DFT results

We ran DFT-r2SCAN on an O substitutional on N (next to 1 Al, 4 In and 1 Sc) in Al1 In2 N6 Sc3 (space group Cm) (8.33% O) and found that its theoretical widest gap near the Fermi level is 1.735 eV and its theoretical gap between filled and empty levels is 0.000 eV.
We ran vdW-DF-cx on the aluminium phosphate (001) surface (space group P2₁) (13.5 Å film) and found that its ionization energy is 7.90 eV.
We ran r2SCAN+D3(BJ) on a nanosheet of S3 Se2 Te1 W3 (space group Cm) (2 layers) (remark: doubtful) and found that its electron affinity is 5.26 eV.
We ran DFT (LDA) on Co1 K1 O2 (space group Cmme) and found that its largest spin moment on one atom is 2.200 μB.
When the niobium monocarbide (110) surface (space group F4̄3m) (6.8 Å film) is calculated with rev-vdW-DF2, the density of states within about 0.2 eV of the Fermi level is 0.330 states/eV per atom.
When a nanosheet of Sb1 Sc1 Se1 Te2 (space group R3m) (3 layers) is calculated with rVV10, the cleavage energy is 0.49 J/m2.
We ran HSEsol on a nanosheet of S1 Se1 W1 (space group P3̄m1) (1 layer) (remark: doubtful) and found that its electron affinity is 3.16 eV.
In experiments on RbCl (Fm-3m), the volume is 35.63 Å³/atom (diffraction). We ran DFT-PBEsol on RbCl (space group Pm-3m) and found that its volume is 29.4 Å³/atom.
We ran DFT (LDA) on the Hg1 N2 Si1 (112̄0) surface (space group P3m1) (7.8 Å film) (remark: doubtful: it includes the strain energy of another functional's geometry) and found that its surface energy is 0.15 J/m2.
When a neutral Be vacancy (8-fold site) in Be5 Hf1 (space group P6/mmm) (54-atom cell, Be-rich) is calculated with SevenNet-l3i5 (machine-learned potential), the formation energy is 1.84 eV.
We ran PET-OMAD-S (machine-learned potential) on the orthorhombic zinc germanium nitride (100) surface (5.4 Å film) and found that its surface energy is 1.55 J/m2.
When Au substituting for Al in HfAl2 (space group Fd-3m) (25% Au) is calculated with DFT-r2SCAN, the lattice constant a is 7.441 Å, the mean distance from the doped site to its 6 nearest neighbours is 2.615 Å and the change in volume per atom is 0.651 %.
When SiO2 (amorphous) is measured, the ionisation energy is 9.4 eV. We ran HSE06@PBE on the silica (100) surface (space group Pna2₁) (10.3 Å film) and found that its ionization energy is 8.31 eV.
We ran DFT-r2SCAN on cryolite-type Na₃ScCl₆ and found that its theoretical band gap is 4.48 eV.
When the (10-10) surface of wurtzite CdSe (space group P63mc) (11.1 Å film) is calculated with DFT (LDA), the mean distance to the nearest neighbour is 2.552 Å, the distance between the film's outermost nuclei is 9.067 Å and the shortest distance between two atoms is 2.490 Å.
We ran DFT-PBEsol on Si substituting for P (next to 4 Al) in InAl2P2As (space group P3m1) (1 in 8) and found that its lattice constant a is 3.997 Å, its lattice constant c is 9.968 Å, its mean distance from the doped site to its 4 nearest neighbours is 2.418 Å and its change in volume per atom is 0.712 %.